First-principles data

Si₂CO₆ (C2) | GGA-PBE | volume per atom: 10.7 Å³/atom
SnCdCu₂Te₂S₂ (Fmm2) | GGA-PBEsol | volume per atom: 24.8 Å³/atom
W₆BaO₁₈ (P6mm) | r²SCAN | near-Fermi-level density of states (DOS, window half-width ≈ 0.4 eV): 0.157 states/eV per atom
TiS₃ (P2₁/m), (001) biaxial strain, ε = +1.5% | PET-MAD-S 1.6+D3(BJ) (machine-learned potential) | volume per atom: 18.8 Å³/atom; vs lab value: unstrained TiS3 (P21/m): volume = 18.12 Å³/atom (293 K, diffraction)
SrSe (Fm3̄m), applied [001]–[110] shear of +1.2% | GGA-PBEsol | calculated min. direct gap: 2.539 eV; vs lab value: unstrained SrSe (NaCl type, Fm-3m): smallest direct gap = 4.47 eV (single crystal, 2 K, direct gap at X point)
SnCuAg₂ (Pmm2), -1% [001] uniaxial strain | r²SCAN | near-Fermi-level density of states (DOS, window half-width ≈ 0.2 eV): 0.253 states/eV per atom | strain energy per atom: 0.419 meV atom⁻¹ | applied uniaxial stress (σ > 0 for tension): -0.712 GPa
NiRu (P4/mmm), on the lattice of NiFe | GGA-PBE | frequency of the lowest Γ-point optical mode (negative values denote imaginary frequencies): 213.0 cm⁻¹
ReWS₂Se₂ (Pm), (001) biaxial strain, ε = +3% | PBE+D3(BJ) | lattice constant a: 5.716 angstrom | b: 3.281 angstrom | lattice constant c: 12.25 angstrom | density ρ: 8.558 g/cm³ | average distance from each atom to its closest neighbor: 2.441 angstrom | shortest S–X distance (X in the first shell): 2.365 angstrom
InBAlAs₃ (Cm) | PET-OMat-S (machine-learned potential) | bulk elastic modulus: 71 GPa
HfO2 (P42/nmc), +3% uniaxial strain along [001], other dimensions held | HSE06@PBE | calculated min. direct gap: 6.595 eV; vs lab value: unstrained HfO2 (phase not stated): smallest direct gap = 5.9 eV
WHfN₂ (P6̄m2) | vdW-DF-cx | near-Fermi-level density of states (DOS, window half-width ≈ 0.2 eV): 0.303 states/eV per atom | mean Fermi velocity ⟨v_F⟩: 2.763 10⁵ m/s | VRH shear modulus G: 164.3 GPa | Young's modulus E in the Hill approximation: 419.6 GPa | elastic modulus C11: 562.0 GPa | elastic modulus C12: 203.9 GPa
FeGeSi (Cmmm), (001) biaxial strain, ε = -1% | GGA-PBEsol | lattice constant a: 4.747 angstrom | b: 7.961 angstrom | lattice constant c: 8.123 angstrom | density ρ: 6.775 g/cm³ | average distance from each atom to its closest neighbor: 2.419 angstrom | shortest Fe–X distance (X in the first shell): 2.374 angstrom
B2 AuMg (Pm3̄m), (111) biaxial strain, ε = +3% | PET-OMat-S (machine-learned potential) | strain energy per atom: 15.24 meV atom⁻¹ | mean in-plane stress (negative in compression): 4.291 GPa
Ga₂InSc₃N₆ (P3m1), (0001) biaxial strain, ε = -3.6% | r²SCAN | strain energy per atom: 48.41 meV atom⁻¹ | mean in-plane stress (negative in compression): -20.98 GPa
Ni₅Ir₂CoSi₈ (Pm) | PET-OMat-S (machine-learned potential) | volume per atom: 12.8 Å³/atom
ZrCu₂CaS₄ (Pc), (100) biaxial strain, ε = +1.2% | GGA-PBEsol | distance from zirconium to the furthest atom in its first coordination sphere: 2.881 angstrom | out-of-plane strain ε_⊥ for the (100) orientation: -1.149 %
Zn₃Mn₂Li₃ (P4mm) | GGA-PBE | magnetization M: 0.91 Bohr magnetons per atom
NiPd₃Co₂Fe₂ (P2/m), (001) biaxial strain, ε = -0.8% | WC | near-Fermi-level density of states (DOS, window half-width ≈ 0.2 eV): 0.896 states/eV per atom | spin polarization near the Fermi level: -68.58 % | maximum atom-resolved spin moment: 2.948 Bohr magnetons
1T-NbTe₂ (P3̄m1) | optB88-vdW | formation enthalpy: -0.39 eV per atom
Zn₂Cd₄SeS₅ (P3m1) | Stillinger-Weber (force field) | bulk elastic modulus: 72 GPa
MoCr2Sn6 (C222) | PET-OMat-S (machine-learned potential) (remark: not the ground state; without LO-TO splitting) | maximum zone-center phonon frequency (no LO-TO splitting): 176 cm⁻¹
alpha-Si₃N₄ (P31c), uniaxially strained by +2.4% along [112̄0], zero transverse strain | GGA-PBE | average distance from each atom to its closest neighbor: 1.756 angstrom | shortest N–X distance (X in the first shell): 1.746 angstrom | distance from nitrogen to the furthest atom in its first coordination sphere: 1.781 angstrom
ordered HgS₀.₂Te₀.₈ (R3m) | PET-MAD-S 1.6 (machine-learned potential) | volume per atom: 33.6 Å³/atom
TaSiC₂ (P3m1) | GGA-PBE | volume per atom: 12.3 Å³/atom
Ti₂HfPb₃O₉ (P3̄m1) | optB86b-vdW | calculated min. direct gap: 2.279 eV
ordered Hf₀.₄Zr₀.₂Ti₀.₄O₂ (R3m) | GGA-PBEsol | lattice constant a: 3.519 angstrom | lattice constant c: 42.16 angstrom | density ρ: 7.756 g/cm³ | average distance from each atom to its closest neighbor: 2.088 angstrom
WMn (Cmmm), +2.25% shear strain between [100] and [001] | DFT-LDA | magnetization M: 0.57 Bohr magnetons per atom
ordered CsSnCl₁.₅Br₁.₅ (P4̄m2) | PBEsol+D3 | electron effective mass: 0.09 m₀
rock-salt AlN, (110) biaxial strain, ε = -4.5% | GGA-PBE | strain energy per atom: 77.89 meV atom⁻¹ | mean in-plane stress (negative in compression): -35.24 GPa
ordered TiS₁.₅Se₀.₅ (P3m1) | optB88-vdW | near-Fermi-level density of states (DOS, window half-width ≈ 0.2 eV): 0.173 states/eV per atom
Zn₆CdO₇ (Imm2), (010) biaxial strain, ε = +1.6% | GGA-PBEsol | distance from oxygen to the furthest atom in its first coordination sphere: 2.190 angstrom | out-of-plane strain ε_⊥ for the (010) orientation: -1.604 %
ScNa₃As₂ (Cmmm), at p = 4 GPa | GGA-PBEsol | distance from sodium to the furthest atom in its first coordination sphere: 2.806 angstrom | ΔV/V: -11.14 %